Computed values

1. SiO<sub>2</sub> (C2), under uniaxial strain of -0.75% in the [100] direction: PBEsol V/N 17.1 Å^3/atom; vs experiment: unstrained SiO2 (P3221): volume = 12.58 Å³/atom (298 K, diffraction)
2. W<sub>2</sub>C (I4/mcm): HSE06 V/N 11.8 Å^3/atom
3. delafossite LaCuO2 (R-3m): HSE06 V/N 18.1 Å^3/atom; vs experiment: volume = 18.10 Å³/atom (diffraction)
4. RuCu3 (Cmmm): PET-MAD-S 1.6 (machine-learned potential) V/N 12.2 Å^3/atom
5. NbTi2 (Fd-3m): r2SCAN+rVV10 V/N 17.5 Å^3/atom
6. β1-Cu3Al (Fm-3m), +1% uniaxial strain along [001]: PBEsol V/N 12.0 Å^3/atom
7. YScCO (P6<sub>3</sub>mc): MS-B86bl V/N 15.7 Å^3/atom
8. RbNaBr2 (P4/nmm): PBEsol V/N 36.2 Å^3/atom